compound, symmetry, case, theory, remark, result, experiment
TiTaNbIr (110), F-43m, 8.9 Å thick film, r2SCAN, -, electron work function 4.46 eV, -
U2Co2Al (100), P4/mbm, 3.5 Å thick film, PBEsol, -, calculated band gap 0.00 eV, -
SiTe, C2, "sheet, 1 layer", HSE06+D3, -, electron affinity χ 3.46 eV, -
FePt5Zn4 (110), P4/mmm, 7.9 Å thick film, PBEsol, -, γ_surf 2.01 J/m^2, -
NbNi2Al, P6_3/mmc, "neutral Al monovacancy (V_Al), supercell of 32 atoms", LDA, -, electronic DOS in a window of about ±0.4 eV centered on the Fermi energy 0.652 states/eV per atom, -
Ru5Rh, -, "(100)-cut slab, ~12 Å thick ({10-11} of the parent hexagonal lattice)", PBEsol, -, electronic DOS in a window of about ±0.2 eV centered on the Fermi energy 1.004 states/eV per atom, -
TaMoN, P4/nmm, "Sb replacing Ta (Sb_Ta), 1 in every 8 substituted", r2SCAN, doubtful, substitution energy E_sub 5.18 eV, -
MgScGaSe4, P222, -, MGGAC, -, electron band mass 0.50 m_e, -
KBa3Nb4O12, P4/mmm, "neutral native Nb interstitial (Nb_i), supercell of 40 atoms", r2SCAN, -, electronic DOS in a window of about ±0.4 eV centered on the Fermi energy 0.284 states/eV per atom, -
TiCo2Si, -, "(110)-cut slab, thickness ≈ 8 Å, Fe substituted for the outermost Co", HSE06, -, calculated band gap 0.00 eV, -
Ca2Cu3O5, Cmmm, -, MS-PBEl, doubtful: it includes the strain energy of another functional's geometry, formation energy -1.46 eV per atom, -
Y2I3, C2/m, "neutral I vacancy (site 3 of 3), 30-atom cell, I-rich", MS0, doubtful: it includes the strain energy of another functional's geometry, formation energy 3.09 eV, -
CeP2 (010), P2_1/c, 6.2 Å thick film, PBEsol, doubtful, electronic DOS in a window of about ±0.2 eV centered on the Fermi energy 2.162 states/eV per atom, -
MnPt4Ni5, P4/m, "neutral Ni monovacancy (V_Ni) (next to 2 Mn, 4 Ni and 6 Pt), supercell of 30 atoms", PBEsol, -, electronic DOS in a window of about ±0.4 eV centered on the Fermi energy 1.383 states/eV per atom; spin polarisation of the electronic states near the Fermi level -13.78 %; M_tot per cell 21.22 μB; highest spin moment of any atom 3.391 μB, -
Mn2FeCo (11-20), R3m, 3.6 Å thick film, PBEsol, doubtful, average nearest-neighbor distance 2.330 Å; separation of the film's two opposite outermost atomic planes 2.717 Å; separation of the closest pair of atoms 2.242 Å, -
scheelite-type LuVO4 (101), I4_1/a, 4.5 Å thick film, HISS, -, calculated band gap 5.93 eV, bulk LuVO4 (I41/amd): band gap 3.87 eV (luminescence excitation spectra)
Pd3Cu3Sn2, Pmmm, -, HSE06, -, cell volume per atom 15.2 Å^3/atom, -
NbWOs6, P-3m1, -, LDA, -, electronic DOS in a window of about ±0.4 eV centered on the Fermi energy 0.908 states/eV per atom, -
SrAuSbTe3, P21/m, -, r2SCAN, -, cell volume per atom 31.9 Å^3/atom, -
WMo2VSe8, Pmm2, "neutral antisite W on the Se sublattice (W_Se) (next to 2 Mo and 1 V), vs. pure elements, 24 atoms/cell", MACE-MPA-0 (machine-learned potential), doubtful: it includes the strain energy of another functional's geometry, formation energy 4.17 eV, -
MoGaO3, C2/c, -, PET-OMat-S (machine-learned potential), not the ground state, bulk modulus B 136 GPa, -
Sr3SSe2 (11-20), P-3m1, 8.7 Å thick film, HISS, -, E_vac − E_VBM 5.02 eV, -
HfPtNiZn, I-4m2, "(100) surface, 5.9 Å film", HSEsol, doubtful: it includes the strain energy of another functional's geometry, γ_surf 2.13 J/m^2, -
Cd2ZnSeTe2, Cm, -, MACE-MPA-0 (machine-learned potential), -, cell volume per atom 31.9 Å^3/atom, -
Sc4AlAs3Se3, Pmm2, -, PET-OMat-S (machine-learned potential), -, cell volume per atom 29.1 Å^3/atom, -
Au7CuIn2Sb2, Fmmm, -, PBEsol, -, electronic DOS in a window of about ±0.4 eV centered on the Fermi energy 0.379 states/eV per atom, -
Hf2TiC2, C2/m, -, PET-OMat-S (machine-learned potential), -, cell volume per atom 14.1 Å^3/atom, -
BaTa2Se3S3, Cm, -, optB88-vdW, -, electron band mass 0.85 m_e, -
CrRh8, -, "(100)-cut slab, approximately 8 Å thick, {110} in cubic notation, with iridium replacing the outermost rhodium", PBEsol, -, average nearest-neighbor distance 2.558 Å; vertical height h between the lowest and highest atoms 6.466 Å; nearest-neighbour distance from a substitution site to the rest of the slab 2.515 Å, -
CaNiSb2, P4/nmm, "neutral antisite Sb on the Ni sublattice (Sb_Ni), vs. pure elements, 32 atoms/cell", MACE-MPA-0 (machine-learned potential), -, formation energy 1.66 eV, -
β-B2O3, Cmc21, "(010) surface, 6.9 Å film", PET-OMAD-S (machine-learned potential), -, γ_surf 0.65 J/m^2, B2O3 (phase not stated): mean surface energy 0.096 J/m² (solid)
NbW3, Fm-3m, "neutral Nb monovacancy (V_Nb), supercell of 32 atoms", r2SCAN, -, average outward displacement of the defect's nearest neighbors -0.052 Å; greatest distance moved by any host atom 0.052 Å, -